Relaxed structures from a DFT study of Bi on Ta's site in Ta3N5 (Cmcm)

They can include metastable forms and reference structures, such as a clean host or a free molecule. Learned potentials proposed many of the starting structures, and made any amorphous part.

A periodic cell (BiN50Ta29, charge +4), relaxed in r2SCAN with forces of up to 1.22 eV/Å left:
80
Lattice="0 -10.2616 0 0 0 10.2984 -9.6807 -5.1308 0" pbc="T T T"
Ta -7.7 -11.642 0.547
Ta -1.928 -6.515 0.547
Ta -3.868 -11.629 0.576
Ta -9.656 -6.604 0.567
Ta -5.765 -6.497 0.579
N -9.657 -12.219 0.676
N -5.789 -12.242 0.716
N -7.716 -7.125 0.711
N -3.848 -7.109 0.711
N -1.923 -1.995 0.715
N -9.667 -14.997 1.101
N -7.658 -9.799 1.174
N -3.853 -9.787 1.19
N -5.784 -4.654 1.191
N -2 -4.669 1.173
Bi -9.668 -13.404 2.514
Ta -7.614 -8.306 2.471
Ta -3.883 -8.28 2.532
N -9.659 -7.719 2.465
N -5.766 -7.552 2.521
Ta -5.773 -3.152 2.535
Ta -2.039 -3.179 2.475
N -3.877 -2.431 2.526
N -7.657 -12.634 2.568
N -1.99 -7.494 2.554
N -7.618 -9.751 3.911
N -3.855 -9.761 3.898
N -5.809 -4.634 3.903
N -1.96 -4.623 3.907
Ta -9.655 -7.061 4.334
N -7.696 -7.059 4.305
N -3.866 -7.096 4.344
N -1.946 -1.946 4.314
N -9.663 -12.19 4.435
N -5.768 -12.223 4.353
Ta -7.637 -11.588 4.492
Ta -3.856 -11.601 4.499
Ta -5.772 -6.474 4.51
Ta -1.99 -6.452 4.502
N -0.001 -10.256 4.88
Ta -3.864 -8.876 5.732
Ta -5.779 -3.747 5.742
Ta -7.656 -8.905 5.779
Ta -1.996 -3.765 5.777
N -7.688 -13.388 5.908
N -9.655 -8.328 5.872
N -5.778 -8.252 5.882
N -1.949 -8.255 5.913
N -3.862 -3.13 5.873
Ta -9.658 -13.578 5.956
N -9.657 -5.389 6.146
N -3.837 -10.723 6.337
N -5.777 -5.593 6.344
N -7.695 -10.726 6.351
N -2.015 -5.591 6.354
N -5.751 -12.935 7.697
Ta -7.606 -12.225 7.742
Ta -3.837 -12.234 7.694
N -7.716 -7.831 7.688
N -3.88 -7.814 7.706
Ta -5.777 -7.112 7.695
Ta -2.017 -7.091 7.739
N -1.915 -2.688 7.676
N -9.661 -12.803 7.764
Ta -9.652 -7.244 7.804
N -9.654 -5.627 8.937
N -7.649 -10.723 9.037
N -3.839 -10.738 9.042
N -5.792 -5.607 9.043
N -1.958 -5.59 9.037
N -7.721 -13.427 9.479
N -9.66 -8.307 9.486
N -5.774 -8.282 9.502
N -1.914 -8.297 9.483
N -3.861 -3.152 9.493
Ta -9.664 -14.031 9.6
Ta -7.655 -8.88 9.642
Ta -3.851 -8.896 9.653
Ta -5.788 -3.768 9.654
Ta -1.985 -3.752 9.651

A periodic cell (BiN50Ta29, charge +4), relaxed in HSE06 with forces of up to 0.58 eV/Å left:
80
Lattice="0 -10.2616 0 0 0 10.2984 -9.6807 -5.1308 0" pbc="T T T"
Ta -9.662 -6.738 0.528
Ta -1.907 -6.412 0.456
Ta -3.917 -11.648 0.553
Ta -7.714 -11.55 0.593
Ta -5.779 -6.437 0.609
N -5.792 -12.236 0.68
N -0.021 -7.162 0.703
N -1.987 -2.041 0.741
N -7.704 -6.998 0.807
N -3.745 -7.097 0.961
N -4.13 -9.806 1.157
N -7.785 -9.708 1.199
N -1.876 -4.65 1.216
N -5.823 -4.6 1.225
N -1.286 -10.118 1.74
N -2.03 -9.421 2.155
Bi -9.053 -13.689 2.51
N -7.435 -12.315 2.571
Ta -4.159 -8.316 2.558
Ta -7.82 -8.249 2.617
N -5.898 -7.621 2.591
Ta -5.688 -3.068 2.584
Ta -1.934 -3.138 2.599
N -3.834 -2.384 2.583
N -0.025 -2.375 2.601
N -3.93 -9.797 3.948
N -5.834 -4.607 3.92
N -7.783 -9.721 3.969
N -1.912 -4.632 3.952
N -0.021 -9.884 4.15
N -3.731 -7.084 4.179
N -0.021 -7.127 4.169
N -7.707 -7.049 4.413
N -1.923 -2.013 4.431
N -5.776 -12.221 4.461
Ta -7.743 -11.586 4.535
Ta -5.766 -6.448 4.549
Ta -3.868 -11.633 4.564
Ta -9.655 -6.569 4.636
Ta -1.867 -6.44 4.656
Ta -3.85 -8.893 5.734
Ta 0.001 -8.916 5.808
Ta -7.674 -8.836 5.789
Ta -5.815 -3.693 5.755
Ta -1.937 -3.685 5.771
N -7.764 -13.349 5.905
N -1.918 -8.252 5.938
N -5.754 -8.223 5.879
N -3.854 -3.141 5.948
N -9.643 -8.252 6.008
N -5.737 -5.573 6.344
N -7.678 -10.683 6.37
N -3.833 -10.705 6.375
N -1.89 -5.584 6.378
N -9.652 -5.572 6.554
N -9.667 -12.87 7.723
N -5.794 -12.907 7.708
Ta -7.65 -12.182 7.688
Ta -3.836 -12.237 7.705
N -7.696 -7.763 7.75
N -3.887 -7.805 7.713
Ta -9.63 -7.106 7.713
Ta -5.769 -7.065 7.717
Ta -2.019 -7.125 7.701
N -1.902 -2.675 7.761
N -3.811 -10.716 9.049
N -2.005 -5.559 9.04
N -7.625 -10.661 9.055
N -5.752 -5.581 9.1
Ta -9.675 -13.782 9.438
N -9.672 -5.464 9.389
N -7.726 -13.339 9.529
N -1.971 -8.253 9.49
N -3.884 -3.139 9.491
N -9.643 -8.225 9.587
N -5.763 -8.201 9.568
Ta -3.882 -8.898 9.672
Ta -7.642 -8.845 9.668
Ta -5.829 -3.706 9.675
Ta -1.996 -3.672 9.671

A periodic cell (BiN50Ta29, charge +3, net moment 1 μB), relaxed in HSE06 with forces of up to 1.03 eV/Å left:
80
Lattice="0 -10.2616 0 0 0 10.2984 -9.6807 -5.1308 0" pbc="T T T"
Ta -1.913 -6.407 0.427
N -9.679 -12.209 0.489
Ta -9.628 -6.713 0.493
Ta -3.908 -11.668 0.627
Ta -7.74 -11.6 0.607
Ta -5.761 -6.467 0.608
N -1.967 -2.095 0.733
N -5.811 -12.258 0.759
N -7.693 -7.026 0.804
N -3.751 -7.117 0.947
N -4.144 -9.811 1.169
N -7.793 -9.743 1.208
N -1.849 -4.676 1.24
N -5.801 -4.637 1.233
N -0.911 -10.081 1.373
N -1.845 -9.897 2.026
N -7.703 -12.528 2.582
Ta -7.825 -8.257 2.605
Ta -4.125 -8.313 2.563
N -5.876 -7.654 2.588
Ta -5.804 -3.095 2.592
Ta -1.939 -3.123 2.578
N -3.868 -2.433 2.586
N -0.016 -2.371 2.587
Bi -0.08 -8.042 2.708
N -5.803 -4.625 3.934
N -3.933 -9.791 3.953
N -7.761 -9.729 3.962
N -1.884 -4.607 3.971
N -9.519 -14.881 4.062
N -3.766 -7.085 4.204
N -5.789 -12.238 4.404
N -7.704 -7.052 4.389
N -1.912 -1.96 4.404
Ta -3.866 -11.635 4.538
Ta -7.71 -11.56 4.592
N -0.001 -6.909 4.636
Ta -9.632 -6.473 4.57
Ta -5.759 -6.463 4.555
Ta -1.935 -6.362 4.758
Ta -3.852 -8.903 5.737
Ta -9.638 -13.984 5.808
Ta -7.686 -8.819 5.784
Ta -5.788 -3.712 5.756
Ta -1.915 -3.616 5.776
N -9.635 -8.198 5.944
N -5.76 -8.222 5.891
N -3.848 -3.1 5.926
N -7.71 -13.369 5.959
N -1.933 -8.25 5.956
N -7.613 -10.663 6.397
N -3.844 -10.712 6.378
N -5.735 -5.58 6.357
N -2.036 -5.517 6.445
N -0.018 -0.423 6.464
N -9.662 -12.856 7.734
N -5.759 -12.912 7.726
Ta -7.615 -12.2 7.715
Ta -3.833 -12.225 7.721
N -7.708 -7.77 7.744
N -3.9 -7.828 7.725
Ta -9.621 -7.064 7.708
Ta -5.776 -7.085 7.722
Ta -2.04 -7.144 7.719
N -1.89 -2.673 7.758
N -2.057 -5.565 9.036
N -7.609 -10.688 9.071
N -3.792 -10.74 9.083
N -5.735 -5.595 9.103
N -9.593 -5.534 9.236
Ta -9.661 -13.818 9.421
N -7.701 -13.392 9.507
N -1.969 -8.291 9.477
N -3.878 -3.132 9.52
N -9.642 -8.25 9.56
N -5.772 -8.226 9.562
Ta -7.654 -8.876 9.677
Ta -3.883 -8.923 9.688
Ta -5.801 -3.734 9.698
Ta -1.977 -3.667 9.675

A periodic cell (BiN50Ta29, charge +2), relaxed in HSE06 with forces of up to 0.93 eV/Å left:
80
Lattice="0 -10.2616 0 0 0 10.2984 -9.6807 -5.1308 0" pbc="T T T"
Ta -1.917 -6.404 0.437
N -9.675 -12.175 0.476
Ta -9.635 -6.69 0.508
Ta -7.727 -11.598 0.637
Ta -5.772 -6.448 0.604
Ta -3.866 -11.617 0.677
N -1.94 -2.126 0.738
N -5.778 -12.228 0.766
N -7.688 -7.032 0.814
N -3.775 -7.103 0.914
N -4.266 -9.758 1.149
N -7.775 -9.737 1.212
N -5.805 -4.618 1.234
N -1.86 -4.682 1.256
N -0.96 -10.147 1.417
N -2 -10.026 1.956
Ta -5.809 -13.332 2.583
N -7.708 -12.542 2.562
Ta -4.095 -8.301 2.551
Ta -7.801 -8.242 2.607
Bi -0.149 -8.18 2.594
N -5.856 -7.62 2.605
Ta -1.927 -3.125 2.583
N -3.854 -2.423 2.596
N -0.004 -2.389 2.603
N -3.929 -9.788 3.95
N -5.792 -4.619 3.933
N -7.756 -9.735 3.956
N -1.884 -4.615 3.976
N -9.552 -14.916 4.075
N -3.766 -7.086 4.234
N -5.791 -12.23 4.398
N -7.701 -7.06 4.401
N -1.911 -1.968 4.417
Ta -3.865 -11.634 4.545
Ta -5.75 -6.46 4.547
N -9.679 -12.095 4.584
Ta -7.74 -11.583 4.557
Ta -9.634 -6.493 4.59
Ta -1.908 -6.388 4.729
Ta -3.851 -8.895 5.731
Ta -5.785 -3.708 5.748
Ta -9.633 -13.986 5.787
Ta -7.684 -8.833 5.775
Ta -1.919 -3.637 5.781
N -5.758 -8.224 5.898
N -3.845 -3.098 5.936
N -7.707 -13.375 5.957
N -1.928 -8.261 5.963
N -9.636 -8.219 5.961
N -7.638 -10.676 6.382
N -3.847 -10.705 6.385
N -5.739 -5.571 6.357
N -2.004 -5.537 6.43
N -0.002 -0.427 6.481
N -9.653 -12.853 7.733
N -5.75 -12.892 7.733
Ta -7.608 -12.186 7.718
Ta -3.821 -12.206 7.741
N -7.707 -7.76 7.736
N -3.897 -7.812 7.728
Ta -9.615 -7.067 7.714
Ta -5.781 -7.075 7.718
Ta -2.033 -7.141 7.718
N -1.891 -2.674 7.761
N -2.049 -5.565 9.036
N -7.598 -10.681 9.071
N -3.729 -10.724 9.11
N -5.737 -5.571 9.1
N -9.59 -5.518 9.252
Ta -9.652 -13.798 9.424
N -7.689 -13.377 9.522
N -1.961 -8.287 9.484
N -5.785 -8.202 9.542
N -3.864 -3.105 9.539
N -9.637 -8.244 9.561
Ta -7.658 -8.873 9.681
Ta -3.894 -8.893 9.685
Ta -5.784 -3.709 9.702
Ta -1.968 -3.665 9.677

A periodic cell (BiN50Ta29, charge +1, net moment 1 μB), relaxed in HSE06 with forces of up to 0.68 eV/Å left:
80
Lattice="0 -10.2616 0 0 0 10.2984 -9.6807 -5.1308 0" pbc="T T T"
Ta -1.886 -6.419 0.445
Ta -9.632 -6.561 0.521
Ta -3.91 -11.679 0.597
N -0.063 -7.065 0.576
Ta -5.797 -6.482 0.588
N -5.809 -12.289 0.706
Ta -7.84 -11.7 0.71
N -7.713 -7.112 0.748
N -1.93 -1.963 0.729
N -3.772 -7.103 0.974
N -9.547 -14.972 1.099
N -7.859 -9.798 1.204
N -3.98 -9.822 1.191
N -5.838 -4.658 1.215
N -1.912 -4.619 1.2
Bi -1.182 -9.115 2.513
Ta -7.864 -8.306 2.55
Ta -4.184 -8.313 2.542
N -5.934 -7.676 2.544
Ta -5.837 -13.346 2.55
N -7.615 -12.501 2.582
Ta -1.972 -3.109 2.553
N -3.869 -2.383 2.558
N -0.037 -2.404 2.571
N -0.784 -7.12 3.263
N -7.719 -9.777 3.928
N -3.84 -9.8 3.943
N -5.836 -4.641 3.93
N -2.082 -4.57 3.963
N -0.047 -9.807 4.075
N -3.882 -7.11 4.219
N -5.764 -12.254 4.418
Ta -7.662 -11.668 4.449
N -7.733 -7.099 4.361
N -0.077 -6.901 4.365
N -1.923 -1.961 4.397
Ta -3.849 -11.645 4.541
Ta -9.65 -6.563 4.583
Ta -5.841 -6.472 4.556
Ta -2.087 -6.357 4.638
Ta -7.704 -8.919 5.758
Ta -3.858 -8.915 5.771
Ta -5.814 -3.745 5.757
Ta -1.93 -3.681 5.811
Ta -9.645 -14.078 5.869
N -7.757 -13.39 5.86
N -9.646 -8.271 5.907
N -5.776 -8.277 5.885
N -1.922 -8.251 5.892
N -3.872 -3.131 5.929
N -7.729 -10.738 6.357
N -3.868 -10.732 6.377
N -9.564 -5.629 6.419
N -5.787 -5.616 6.36
N -1.917 -5.535 6.442
N -5.813 -12.967 7.71
N -9.67 -12.925 7.705
Ta -3.869 -12.277 7.719
Ta -7.713 -12.222 7.719
N -7.69 -7.844 7.726
N -3.859 -7.842 7.7
Ta -9.602 -7.169 7.744
Ta -5.763 -7.151 7.727
Ta -1.921 -7.148 7.686
N -1.918 -2.677 7.726
N -9.662 -5.627 9.025
N -1.971 -5.562 9.038
N -7.643 -10.753 9.07
N -3.857 -10.744 9.051
N -5.744 -5.624 9.084
N -7.746 -13.422 9.514
N -9.644 -8.305 9.518
N -1.954 -8.291 9.492
N -3.873 -3.141 9.511
Ta -9.659 -14 9.645
N -5.76 -8.279 9.551
Ta -7.689 -8.941 9.672
Ta -3.858 -8.938 9.667
Ta -5.829 -3.738 9.679
Ta -1.936 -3.677 9.672

A periodic cell (BiN50Ta29), relaxed in HSE06 with forces of up to 0.16 eV/Å left:
80
Lattice="0 -10.2616 0 0 0 10.2984 -9.6807 -5.1308 0" pbc="T T T"
Ta -7.732 -11.624 0.591
Ta -3.87 -11.633 0.609
Ta -9.677 -6.556 0.599
Ta -5.804 -6.5 0.612
Ta -1.947 -6.493 0.589
N -3.884 -7.108 0.746
N -0.003 -7.075 0.72
N -5.799 -12.24 0.753
N -7.739 -7.126 0.753
N -1.942 -1.988 0.757
N -9.678 -14.951 1.099
N -7.731 -9.778 1.215
N -3.873 -9.78 1.214
N -5.813 -4.648 1.216
N -1.965 -4.645 1.216
N -7.678 -12.649 2.574
Ta -7.748 -8.256 2.571
Ta -3.903 -8.262 2.573
Bi -0.006 -8.343 2.573
N -5.818 -7.549 2.57
N -2.015 -7.515 2.571
Ta -5.799 -3.129 2.572
Ta -1.96 -3.125 2.571
N -3.869 -2.425 2.572
N -0.002 -2.419 2.571
N -7.719 -9.778 3.931
N -3.87 -9.78 3.932
N -5.808 -4.65 3.932
N -1.957 -4.646 3.931
N -9.676 -14.953 4.048
N -5.8 -12.239 4.391
N -7.741 -7.126 4.387
N -3.886 -7.111 4.396
N -0.004 -7.073 4.421
N -1.943 -1.989 4.386
Ta -3.872 -11.633 4.539
Ta -5.808 -6.502 4.535
Ta -7.732 -11.623 4.556
Ta -1.948 -6.492 4.554
Ta 0 -1.426 4.553
Ta -9.679 -14.037 5.84
Ta -7.727 -8.884 5.763
Ta -3.868 -8.884 5.761
Ta -5.81 -3.754 5.761
Ta -1.949 -3.751 5.762
N -7.736 -13.413 5.931
N -9.675 -8.289 5.907
N -5.801 -8.281 5.92
N -1.935 -8.281 5.932
N -3.871 -3.148 5.918
N -7.731 -10.731 6.374
N -3.863 -10.737 6.366
N -5.813 -5.606 6.364
N -1.956 -5.598 6.373
N -0.004 -0.495 6.397
N -9.674 -12.925 7.723
N -5.793 -12.944 7.723
Ta -7.71 -12.266 7.724
Ta -3.853 -12.267 7.723
N -7.736 -7.835 7.723
N -3.872 -7.812 7.723
Ta -9.665 -7.162 7.723
Ta -5.794 -7.137 7.723
Ta -1.937 -7.132 7.723
N -1.932 -2.704 7.721
N -9.678 -5.626 9.047
N -7.716 -10.731 9.071
N -3.858 -10.737 9.075
N -5.807 -5.607 9.076
N -1.944 -5.597 9.068
N -7.736 -13.415 9.514
N -9.678 -8.288 9.537
N -5.802 -8.281 9.527
N -1.936 -8.28 9.514
N -3.871 -3.147 9.528
Ta -0.001 -8.906 9.601
Ta -7.73 -8.88 9.68
Ta -3.871 -8.884 9.68
Ta -5.813 -3.756 9.681
Ta -1.95 -3.752 9.681

A periodic cell (BiN50Ta29, charge -1, net moment 1 μB), relaxed in HSE06:
80
Lattice="0 -10.2616 0 0 0 10.2984 -9.6807 -5.1308 0" pbc="T T T"
Ta -7.74 -11.627 0.602
Ta -3.867 -11.627 0.607
N -0.003 -7.042 0.648
Ta -9.678 -6.558 0.574
Ta -5.808 -6.495 0.611
Ta -1.937 -6.497 0.6
N -5.786 -12.243 0.735
N -3.899 -7.117 0.724
N -7.741 -7.127 0.75
N -1.939 -1.989 0.753
N -9.68 -14.975 1.062
N -7.731 -9.777 1.217
N -3.868 -9.774 1.218
N -5.818 -4.642 1.218
N -1.963 -4.645 1.216
N -7.633 -12.57 2.573
Ta -7.758 -8.255 2.572
Bi -0.006 -8.341 2.573
Ta -3.909 -8.234 2.573
N -5.824 -7.53 2.57
N -2.065 -7.435 2.572
Ta -5.79 -3.099 2.572
Ta -1.948 -3.124 2.57
N -0.002 -2.451 2.57
N -3.862 -2.412 2.571
N -7.721 -9.776 3.93
N -3.865 -9.775 3.928
N -5.816 -4.644 3.929
N -1.958 -4.645 3.931
N -9.675 -14.975 4.085
N -5.786 -12.242 4.408
N -7.743 -7.127 4.391
N -3.9 -7.117 4.418
N -1.941 -1.989 4.388
Ta -7.741 -11.626 4.546
Ta -3.869 -11.627 4.542
N -0.004 -7.038 4.495
Ta -5.812 -6.496 4.537
Ta -1.94 -6.495 4.545
Ta -0.001 -1.427 4.579
Ta -9.679 -14.05 5.839
Ta -7.726 -8.895 5.765
Ta -3.871 -8.879 5.759
Ta -5.807 -3.751 5.759
Ta -1.951 -3.764 5.765
N -7.732 -13.423 5.932
N -9.676 -8.314 5.91
N -5.806 -8.283 5.924
N -1.937 -8.292 5.934
N -3.866 -3.149 5.92
N -7.704 -10.733 6.38
N -3.865 -10.737 6.366
N -5.811 -5.606 6.365
N -1.98 -5.601 6.38
N -0.002 -0.513 6.423
N -5.789 -12.95 7.722
N -9.672 -12.905 7.722
Ta -7.712 -12.266 7.724
Ta -3.853 -12.27 7.723
N -7.732 -7.842 7.723
N -3.876 -7.817 7.723
Ta -9.664 -7.184 7.725
Ta -5.796 -7.141 7.723
Ta -1.934 -7.135 7.722
N -1.937 -2.712 7.722
N -9.673 -5.644 9.019
N -7.693 -10.733 9.065
N -3.861 -10.738 9.075
N -5.808 -5.608 9.075
N -1.971 -5.601 9.063
N -7.732 -13.424 9.514
N -9.678 -8.316 9.531
N -5.806 -8.283 9.522
N -1.938 -8.293 9.511
N -3.868 -3.15 9.525
Ta 0 -8.92 9.602
Ta -7.727 -8.893 9.678
Ta -3.873 -8.88 9.681
Ta -5.809 -3.754 9.682
Ta -1.953 -3.764 9.678

A periodic cell (BiN50Ta29, charge -2), relaxed in HSE06:
80
Lattice="0 -10.2616 0 0 0 10.2984 -9.6807 -5.1308 0" pbc="T T T"
Ta -9.68 -6.548 0.549
Ta -7.747 -11.621 0.616
Ta -3.865 -11.61 0.606
N -0.005 -7 0.589
Ta -5.813 -6.48 0.612
Ta -1.931 -6.49 0.613
N -5.773 -12.236 0.717
N -3.913 -7.115 0.702
N -7.744 -7.116 0.751
N -1.937 -1.98 0.752
N -0.011 -9.859 1.032
N -7.729 -9.766 1.219
N -3.863 -9.758 1.222
N -5.822 -4.626 1.221
N -1.964 -4.634 1.216
Ta -5.78 -13.323 2.574
N -7.586 -12.486 2.576
Bi -0.008 -8.328 2.574
Ta -7.768 -8.242 2.574
Ta -3.914 -8.197 2.574
N -5.826 -7.501 2.574
N -2.114 -7.35 2.574
Ta -1.934 -3.112 2.572
N -0.002 -2.483 2.571
N -3.857 -2.387 2.572
N -7.723 -9.765 3.934
N -3.861 -9.758 3.927
N -5.823 -4.626 3.928
N -1.961 -4.633 3.935
N -0.001 -9.857 4.117
N -5.772 -12.237 4.429
N -7.745 -7.116 4.394
N -3.914 -7.114 4.443
N -1.939 -1.98 4.392
Ta -7.75 -11.621 4.535
Ta -3.866 -11.609 4.547
Ta -5.817 -6.478 4.54
Ta -1.934 -6.487 4.536
N -0.005 -6.996 4.561
Ta -0.002 -1.416 4.607
Ta -7.728 -8.896 5.769
Ta -3.877 -8.866 5.76
Ta -0.002 -8.925 5.834
Ta -1.956 -3.763 5.771
Ta -5.808 -3.74 5.761
N -7.733 -13.421 5.933
N -9.679 -8.33 5.917
N -5.812 -8.275 5.929
N -1.942 -8.293 5.939
N -3.866 -3.139 5.925
N -7.681 -10.725 6.388
N -3.868 -10.728 6.371
N -5.812 -5.597 6.37
N -2.006 -5.593 6.387
N -0.002 -0.524 6.445
N -9.676 -12.879 7.724
N -5.79 -12.947 7.724
Ta -7.718 -12.257 7.724
Ta -3.856 -12.264 7.726
N -7.733 -7.836 7.724
N -3.885 -7.814 7.725
Ta -9.668 -7.196 7.729
Ta -5.804 -7.135 7.725
Ta -1.936 -7.128 7.724
N -1.946 -2.707 7.724
N -9.668 -5.655 8.999
N -7.676 -10.725 9.063
N -3.865 -10.729 9.075
N -5.814 -5.598 9.075
N -1.999 -5.593 9.061
N -7.735 -13.422 9.517
N -5.813 -8.276 9.52
N -1.942 -8.294 9.509
N 0 -3.205 9.526
N -3.869 -3.142 9.525
Ta -0.003 -8.925 9.611
Ta -7.729 -8.895 9.679
Ta -3.878 -8.866 9.683
Ta -1.96 -3.764 9.676
Ta -5.81 -3.741 9.684

A periodic cell (BiN50Ta29, charge +4), relaxed in DD-RSH-CAM with forces of up to 0.15 eV/Å left:
80
Lattice="0 -10.2616 0 0 0 10.2984 -9.6807 -5.1308 0" pbc="T T T"
Ta -9.661 -6.737 0.53
Ta -1.906 -6.403 0.451
Ta -3.92 -11.65 0.554
Ta -7.711 -11.549 0.594
Ta -5.78 -6.435 0.608
N -5.792 -12.24 0.679
N -0.022 -7.157 0.701
N -1.987 -2.043 0.742
N -7.703 -6.998 0.808
N -3.744 -7.102 0.963
N -4.138 -9.806 1.153
N -7.788 -9.709 1.197
N -5.814 -4.599 1.225
N -1.877 -4.648 1.218
N -1.299 -10.128 1.763
N -2.038 -9.438 2.169
Bi -9.053 -13.684 2.514
N -7.435 -12.321 2.571
Ta -7.821 -8.252 2.613
Ta -4.167 -8.318 2.556
N -5.901 -7.62 2.591
Ta -5.687 -3.07 2.584
Ta -1.935 -3.142 2.599
N -3.833 -2.383 2.584
N -0.026 -2.375 2.603
N -3.936 -9.798 3.947
N -5.828 -4.607 3.92
N -7.787 -9.721 3.966
N -1.909 -4.636 3.954
N 0 -9.884 4.149
N -3.735 -7.09 4.18
N -0.022 -7.13 4.167
N -7.708 -7.055 4.413
N -1.923 -2.012 4.431
N -5.778 -12.224 4.462
Ta -7.74 -11.583 4.533
Ta -5.771 -6.447 4.55
Ta -3.87 -11.632 4.563
Ta -9.653 -6.571 4.632
Ta -1.871 -6.445 4.65
Ta -3.848 -8.899 5.735
Ta 0.001 -8.917 5.808
Ta -7.67 -8.839 5.789
Ta -5.816 -3.693 5.757
Ta -1.938 -3.68 5.772
N -7.765 -13.346 5.91
N -1.917 -8.254 5.938
N -5.75 -8.224 5.881
N -3.854 -3.141 5.948
N -9.641 -8.252 6.009
N -5.742 -5.572 6.344
N -7.678 -10.683 6.37
N -3.827 -10.709 6.377
N -1.894 -5.581 6.371
N -9.657 -5.571 6.557
N -9.666 -12.868 7.722
N -5.794 -12.905 7.708
Ta -7.647 -12.179 7.69
Ta -3.835 -12.236 7.706
N -7.693 -7.763 7.748
N -3.886 -7.801 7.71
Ta -9.628 -7.109 7.706
Ta -5.768 -7.063 7.716
Ta -2.021 -7.124 7.697
N -1.901 -2.672 7.762
N -3.806 -10.716 9.05
N -2.003 -5.557 9.035
N -7.621 -10.658 9.058
N -5.754 -5.58 9.098
Ta -9.673 -13.776 9.434
N -9.674 -5.455 9.403
N -7.725 -13.338 9.527
N -1.97 -8.248 9.489
N -3.883 -3.139 9.49
N -9.641 -8.218 9.585
N -5.761 -8.197 9.566
Ta -3.882 -8.898 9.671
Ta -7.641 -8.84 9.666
Ta -5.827 -3.706 9.674
Ta -1.997 -3.669 9.668

A periodic cell (BiN50Ta29, charge +3, net moment 1 μB), relaxed in DD-RSH-CAM with forces of up to 0.65 eV/Å left:
80
Lattice="0 -10.2616 0 0 0 10.2984 -9.6807 -5.1308 0" pbc="T T T"
Ta -1.913 -6.407 0.428
N -9.677 -12.209 0.491
Ta -9.625 -6.717 0.491
Ta -3.907 -11.666 0.626
Ta -7.738 -11.599 0.609
Ta -5.764 -6.463 0.605
N -1.967 -2.098 0.733
N -5.807 -12.26 0.758
N -7.692 -7.03 0.803
N -3.753 -7.119 0.947
N -4.136 -9.809 1.172
N -7.794 -9.744 1.207
N -1.852 -4.678 1.241
N -5.8 -4.636 1.233
N -0.918 -10.104 1.396
N -1.844 -9.929 2.038
N -7.7 -12.525 2.579
Ta -7.826 -8.261 2.605
Ta -4.132 -8.309 2.565
N -5.879 -7.654 2.589
Ta -5.803 -3.096 2.592
Ta -1.939 -3.126 2.576
N -3.869 -2.433 2.585
N -0.016 -2.377 2.587
Bi -0.075 -8.051 2.706
N -5.799 -4.625 3.934
N -3.931 -9.79 3.954
N -7.762 -9.73 3.96
N -1.888 -4.607 3.97
N -9.52 -14.885 4.067
N -3.768 -7.086 4.209
N -5.79 -12.237 4.402
N -7.706 -7.054 4.389
N -1.912 -1.962 4.402
Ta -3.868 -11.634 4.537
Ta -7.715 -11.561 4.587
N -0.004 -6.91 4.627
Ta -9.632 -6.476 4.57
Ta -5.762 -6.461 4.556
Ta -1.934 -6.359 4.758
Ta -3.852 -8.902 5.737
Ta -9.639 -13.982 5.807
Ta -7.685 -8.82 5.783
Ta -5.789 -3.708 5.754
Ta -1.917 -3.617 5.776
N -9.635 -8.196 5.945
N -5.76 -8.221 5.894
N -3.847 -3.1 5.927
N -7.709 -13.367 5.959
N -1.933 -8.249 5.959
N -7.618 -10.663 6.393
N -3.842 -10.711 6.376
N -5.738 -5.577 6.355
N -2.034 -5.516 6.447
N -0.015 -0.42 6.467
N -9.661 -12.856 7.731
N -5.759 -12.907 7.724
Ta -7.611 -12.197 7.715
Ta -3.833 -12.222 7.719
N -7.707 -7.769 7.742
N -3.898 -7.819 7.726
Ta -9.619 -7.063 7.703
Ta -5.775 -7.082 7.72
Ta -2.043 -7.142 7.721
N -1.89 -2.668 7.756
N -2.055 -5.561 9.038
N -7.605 -10.687 9.072
N -3.792 -10.739 9.084
N -5.737 -5.594 9.102
N -9.596 -5.53 9.243
Ta -9.66 -13.813 9.413
N -7.699 -13.389 9.505
N -1.969 -8.292 9.48
N -3.879 -3.132 9.516
N -9.641 -8.247 9.556
N -5.77 -8.223 9.559
Ta -7.65 -8.876 9.675
Ta -3.883 -8.924 9.691
Ta -5.802 -3.732 9.698
Ta -1.979 -3.661 9.672
